DFT results

Task: estimate the DFT-r2SCAN result for Mg2SbCl (P3m1) (remark: doubtful).
Answer: hole mass (harmonic mean over directions) 0.295 m_e

Task: estimate the DFT-HSE06 result for Hg2STe (P4/mmm) (on the lattice of Eu2STe).
Answer: theoretical band gap 0.00 eV

Q: What does DFT-PBE give for L12 Pt<sub>3</sub>Al (on the lattice of Pt3Ni)?
A: The density of states within about 0.2 eV of the Fermi level is 0.664 states/eV per atom and the mean Fermi velocity is 3.843 10⁵ m/s.

Q: What does PBE+D3(BJ) give for O1-NiO<sub>2</sub> (P-3m1, No. 164) (+1.5% biaxial strain in the (0001) plane, other dimensions held)?
A: The theoretical band gap is 0.74 eV.

Q: What does DFT-PBEsol give for CaZrNi<sub>4</sub>Ge<sub>4</sub> (C2/m, No. 12) (-1% biaxial strain in the (100) plane)?
A: The longest distance from Ge to its first shell of neighbours is 2.464 Å and the strain normal to the (100) plane is 1.154 %.

Task: estimate the DFT-r2SCAN result for tetragonal CaTiO<sub>3</sub> (-1.2% biaxial strain in the (001) plane).
Answer: energy relative to the unstrained cell 3.736 meV/atom and mean in-plane stress, positive in tension -4.157 GPa

Task: estimate the PET-MAD-S 1.6 (machine-learned potential) result for La2Ag4MgTl (P4/mmm).
Answer: volume 23.8 Å³/atom

Task: estimate the DFT (LDA) result for AlB2 (P6/mmm).
Answer: density of states at the Fermi level 0.119 states/eV per atom

Task: estimate the DFT-PBE result for Li<sub>2</sub>TaNbO<sub>6</sub> (P4mm, No. 99).
Answer: formation energy -2.61 eV/atom

Q: What does DFT-PBEsol give for Cu<sub>3</sub>In<sub>2</sub>AlO<sub>6</sub> (C2/m, No. 12)?
A: The volume is 12.3 Å³/atom.

Task: estimate the PET-OMat-S+D3(BJ) (machine-learned potential) result for Zr<sub>2</sub>TiSnS<sub>8</sub> (C2/c, No. 15).
Answer: volume 21.9 Å³/atom

Q: What does DFT-PBEsol give for K2SiO3 (Cmc21)?
A: The density is 2.563 g/cm³, the mean distance to the nearest neighbour is 1.972 Å, the lattice constant a is 11.55 Å, the lattice constant b is 6.536 Å, the lattice constant c is 5.293 Å and the mean distance from the K site to its 4 nearest neighbours is 2.676 Å.
As measured, K2SiO3 (orthorhombic) has a density of 2.417 g/cm³.

Task: estimate the DFT-PBEsol result for BaTeO3 (P21/m) (remark: without LO-TO splitting).
Answer: highest zone-center phonon 728 cm-1
In the lab, it shows a highest zone-centre phonon of 750 cm⁻¹ (infrared absorption).

Q: What does HSE06@PBE give for In4Te2SeS (P3m1) (+1.5% biaxial strain in the (0001) plane) (remark: doubtful: the step to a band edge, which was taken from another method's bands, may not hold here)?
A: The theoretical band gap is 0.00 eV.

Q: What does DFT-PBEsol give for rhombohedral In<sub>2</sub>O<sub>3</sub> (-0.8% biaxial strain in the (0001) plane) (remark: doubtful)?
A: The mean electronic relative permittivity is 5.022 and the long-wavelength refractive index (mean over directions) is 2.241.
When unstrained In2O3 (Ia-3) is measured, the refractive index is 1.9985 (minimum-deviation prism). When unstrained In2O3 (bixbyite, Ia-3) is measured, the electronic permittivity is 4.6.

Task: estimate the SCAN result for TaCr<sub>2</sub> (P6<sub>3</sub>/mmc, No. 194) (+2.4% biaxial strain in the (11-20) plane).
Answer: density of states within about 0.4 eV of the Fermi level 0.887 states/eV per atom